Task: estimate the PBEsol result for In2AlP3 (C2/m) (+0.75% biaxial strain in the (001) plane).
Answer: volume per atom 19.2 Å³/atom

Q: What does PBEsol give for tetragonal CaCu2GeS4 (I-42m, tetragonal)?
A: The volume per atom is 20.1 Å³/atom.

Task: estimate the PET-MAD-S 1.6 (machine-learned potential) result for rhombohedral Ga6AlAs6Sb (R3m, rhombohedral).
Answer: formation energy -0.42 eV per atom

Q: What does HISS give for orthorhombic TiRhPtCu (Pmmm, orthorhombic)?
A: The wavenumber of the lowest-lying optical phonon at the Brillouin zone centre (negative if imaginary) is 141.8 1/cm.

Q: What does rev-vdW-DF2 give for rhombohedral TiV2NiSi2 (R-3m, rhombohedral) (-4.5% (0001) biaxial strain) (remark: doubtful: the average over energy may be far from the value at the Fermi level itself, and can even change the other way)?
A: The D(E) averaged from about 0.2 eV below to about 0.2 eV above EF is 1.022 states/eV per atom.

Task: estimate the PBEsol result for ScNiAl2 (Cmcm) (+1.2% uniaxial strain along [100]).
Answer: optical reflectivity at a wavelength of 589 nm 56.02 %, 589 nm refractive index 2.917, k (589 nm) 3.345, 193 nm refractive index 1.185 and k (193 nm) 2.431

Q: What does MACE-MPA-0 (machine-learned potential) give for Ba2SrIn3Ge3H3 (R3)?
A: The formation energy is -0.44 eV per atom.

Q: What does HSE06 give for orthorhombic Hf4NbMoN6 (Amm2, orthorhombic)?
A: The formation energy is -1.42 eV per atom.

Task: estimate the PBEsol result for monoclinic Y6Cu6InGe2 (C2/m, monoclinic) (P = 5 GPa).
Answer: calculated band gap 0.00 eV

Q: What does PET-OMAD-S (machine-learned potential) give for monoclinic Ca2W2N5 (C2/m, monoclinic)?
A: The volume per atom is 14.4 Å³/atom.

Q: What does r2SCAN+rVV10 give for cubic V3Ag (Pm-3m, cubic) (P = 5 GPa)?
A: The D(E) averaged from about 0.2 eV below to about 0.2 eV above EF is 1.583 states/eV per atom and the Fermi velocity averaged over the Fermi surface is 2.497 10⁵ m/s.

Q: What does r²SCAN give for KCuH3 (I4/mmm)?
A: The crystallographic density Dx is 2.955 g/cc, the average nearest-neighbor distance is 1.791 angstrom, the cell parameter a is 5.312 angstrom, the lattice parameter c is 8.416 angstrom and the d_avg (Cu site to first-shell neighbours) is 1.561 angstrom.

Q: What does r²SCAN give for rhombohedral Mg2RuFeO6 (R3, rhombohedral) (R3 ordering, 23% unlike pairs) (remark: doubtful)?
A: The crystallographic density Dx is 4.830 g/cc, the average nearest-neighbor distance is 1.946 angstrom, the cell parameter a is 5.104 angstrom and the lattice parameter c is 27.57 angstrom.

In the lab, Ar (Fm-3m) shows a band gap of 14.2 eV (exciton series limit in absorption and reflection).
Task: estimate the TASK result for face-centered cubic argon.
Answer: calculated smallest direct gap 13.22 eV

Task: estimate the PBEsol result for a sheet of B2NAs.
Answer: calculated smallest direct gap 1.146 eV

Q: What does PBEsol give for trigonal Ta3Co7MoAl (P3m1, trigonal)?
A: The formation energy is -0.26 eV per atom.

Task: estimate the OFR2 result for hexagonal uranous-uranic oxide (initial space group Amm2).
Answer: total magnetic moment per atom 0.18 μ_B/atom

Q: What does SevenNet-0 (machine-learned potential) give for orthorhombic ordered Ba0.5Ca0.5Cd2As2 (Cmmm, orthorhombic) (remark: without LO-TO splitting)?
A: The highest-frequency Γ mode without LO–TO splitting is 162 1/cm.

Q: What does r2SCAN-L give for orthorhombic ordered In0.875Al0.125Sb (Pmm2, orthorhombic)?
A: The calculated band gap is 0.00 eV.

Q: What does r2SCAN+rVV10 give for triclinic C7H10Se5 (P1, triclinic) (remark: doubtful)?
A: The lattice parameter b is 7.056 angstrom and the lattice parameter c is 7.239 angstrom.

Q: What does r2SCAN+rVV10 give for Zr3Ti3CoSeS (P-6)?
A: The volume per atom is 16.6 Å³/atom.

Task: estimate the r2SCAN+D3(BJ) result for VPtSe3Te (Cm).
Answer: volume per atom 22.2 Å³/atom

Q: What does PET-OMat-S (machine-learned potential) give for trigonal Ga2Al2NSb3 (P3m1, trigonal)?
A: The formation energy is 0.06 eV per atom.

Task: estimate the AM05 result for wolframite indium orthoniobate (+1% (001) biaxial strain).
Answer: calculated smallest direct gap 3.256 eV